First-principles data

Ag15CuBe8Ge8O32 (I-4)
functional: HSE
theoretical electronic band gap: 1.21 eV

SnAs (Pbam)
functional: HSE
theoretical electronic band gap: 1.40 eV

silicon diiodide (Pnma), H interstitial
functional: the study of a defect (r2SCAN+rVV10, against HSE06's band edges)
energy of formation of the defect with the Fermi energy at the gap centre, in the growth limit that favours it: 2.00 eV
E_f(H_i⁺, E_F = E_VBM): 1.22 eV

RbScTe2 (P-3m1)
functional: HSE
theoretical minimum direct band gap: 1.93 eV
theoretical electronic band gap E_g with SOC included: 1.30 eV

CsNdIr4Si4 (P4mm)
functional: r²SCAN
ρ_calc: 9.19 g/cm³
signed distance to the hull of all other phases (positive above): 141 meV per atom
total DOS at the Fermi energy: 0.44 per eV per atom

Cu3TiTe4 (P-42m)
functional: r2SCAN+rVV10
formation energy: -0.32 eV per atom

Pa5Co22Sn3 (P3m1)
functional: r²SCAN
formation energy: -0.08 eV per atom

KCu3S2 (P-3m1)
functional: HSE
theoretical minimum direct band gap: 2.63 eV
lab value: KCu3S2 (C2/m): band gap 1.46 eV (powder, UV-vis absorption)